r2SCAN0 gives K3SbS4 (Cmc21) a formation energy per atom of -1.11 eV atom⁻¹.

vdW-DF3-opt2 predicts that L12 YPt3 (Pm-3m) has a formation energy per atom of -1.03 eV atom⁻¹. In experiments on YPt3 (Pm-3m), the formation enthalpy is -348 kJ/mol, or -0.901 eV per atom (give or take 0.021, by direct synthesis calorimetry).

LDA predicts that ferberite (iron tungstate) has a formation energy per atom of -2.02 eV atom⁻¹. In the lab, it shows a formation enthalpy of -276 kcal/mol (298 K).

r2SCAN gives zero-dimensional perovskite tetracesium lead hexabromide (No. 167) a formation energy per atom of -1.80 eV atom⁻¹.

HSE06 predicts that LaSbS₂Br₂ (No. 14) has a formation energy per atom of -1.48 eV atom⁻¹.

rVV10 predicts that AlI₃ (aluminium iodide) (No. 14) has a formation energy per atom of -0.62 eV atom⁻¹. Experimentally, it has a formation enthalpy of -75 kcal/mol (298 K).

PBE0 predicts that SrMn2As2 (P-3m1) has a formation energy per atom of -0.97 eV atom⁻¹.

optB88-vdW gives antifluorite magnesium germanide a formation energy per atom of -0.34 eV atom⁻¹. Experiment gives it a formation enthalpy of -115 kJ/mol (CaF2 type (C1), 298 K).

vdW-DF2 predicts that CsBiGeS₄ (No. 14) has a formation energy per atom of -0.72 eV atom⁻¹.

optB86b-vdW gives ZrS₃ (zirconium trisulfide) (No. 11) a formation energy per atom of -1.33 eV atom⁻¹. In the lab, ZrS3 (P21/m) shows a formation enthalpy of -619.8 kJ/mol (powder, assessed value from Chemical Thermodynamics of Zirconium).

r2SCAN+D3 gives B1 zirconium carbide a formation energy per atom of -1.03 eV atom⁻¹. Experiment gives it a formation enthalpy of -44.1 kcal/mol (298 K).

PBE+D3 gives half-Heusler LuPtBi a formation energy per atom of -0.95 eV atom⁻¹.